inverse Heusler Mn₂RuSn (F4̄3m, #216) by HSE06 => volume 16.0 Å³ per atom
Rh4Cu (I4/m) by HSE06 => volume 13.2 Å³ per atom
NaPt₂Te₃ (R3̄m, #166) by HSE06 => volume 28.4 Å³ per atom
tetragonal BaO₂ (I4/mmm, #139), -0.75% strain applied along the [110] axis by CHGNet 0.3.0 (machine-learned potential) => volume 17.3 Å³ per atom [expt.: unstrained BaO2 (I4/mmm): volume = 16.52 Å³/atom (diffraction)]
In4NP2Bi (P3m1) by PET-MAD-S 1.6 (machine-learned potential) => volume 25.4 Å³ per atom
YCuAg₃Zn₂ (Fmm2, #42) by r2SCAN+rVV10 => volume 16.9 Å³ per atom
half-Heusler ScPtSb (F-43m) by GGA-PBEsol => volume 21.0 Å³ per atom
chalcopyrite MgSnP₂ by GGA-PBEsol => volume 24.8 Å³ per atom
Ta₃NbMo₃Pt (Pmmm, #47) by HSE06 => volume 16.5 Å³ per atom
AlB4N5 (I-4m2), -1% uniaxial strain along [110] by PET-MAD-S 1.6 (machine-learned potential) => volume 6.6 Å³ per atom
La2Zn2AsP (C2/m) by PET-OMat-S (machine-learned potential) => volume 22.0 Å³ per atom
ordered Sn₀.₅Ge₀.₄Si₀.₁ (Imm2, #44), 2 GPa by BLYP => volume 30.3 Å³ per atom
wurtzite ZnO, -1% strain applied along the [112̄0] axis by PET-OMat-S (machine-learned potential) => volume 12.4 Å³ per atom [expt.: unstrained ZnO (P63mc): volume = 11.90 Å³/atom (298 K, diffraction)]
HfSnS₂Se₂ (C2/m, #12) by r2SCAN+rVV10 => volume 24.7 Å³ per atom
IrRhPt₁₀ (I4/mmm, #139), (001) in-plane biaxial strain of -1.5% by HSE06 => volume 14.7 Å³ per atom
AuIn₂ (P4/mmm, #123) by AM05 => volume 22.6 Å³ per atom [expt.: AuIn2 (Fm-3m): volume = 22.91 Å³/atom (diffraction)]
SrAl₂P₂ (P6₃/mmc, #194) by GGA-PBEsol => volume 22.4 Å³ per atom
Cd₃Te₂Cl₂ (I2₁3, #199) by HSE06 => volume 30.9 Å³ per atom
SnO (Pmn2₁, #31), (001) in-plane biaxial strain of +2% by rVV10 => volume 20.0 Å³ per atom [expt.: unstrained SnO (P4/nmm): volume = 17.46 Å³/atom (diffraction)]
AuSn (I4/mmm) by HSE06 => volume 23.2 Å³ per atom [expt.: AuSn (P63/mmc): volume = 22.35 Å³/atom (diffraction)]
Cd₃S₂Se (P4̄m2, #115) by GGA-PBEsol => volume 25.8 Å³ per atom
CaAg₂GeS₄ (I222, #23), -0.75% strain applied along the [100] axis by r²SCAN => volume 21.9 Å³ per atom
LaTaO₄ (I4₁/a, #88), (001) in-plane biaxial strain of +3.6% by r2SCANh+SOC => volume 14.7 Å³ per atom [expt.: unstrained LaTaO4 (Cmc21): volume = 13.61 Å³/atom (diffraction)]
Y₃ScS₈ (P1, #1) by GGA-PBEsol => volume 21.4 Å³ per atom